Computed values

Crystal  Space group  System  Theory  Cell volume per atom [Å³/atom]  lab value
TaNbN2  P4/mmm, tetragonal  -  PBEsol  10.5  -
wurtzite beryllium oxide  P63mc, hexagonal  (0001) in-plane biaxial strain of -0.5%  Tersoff (force field)  7.4  unstrained BeO (P63mc): volume = 6.90 Å³/atom (diffraction)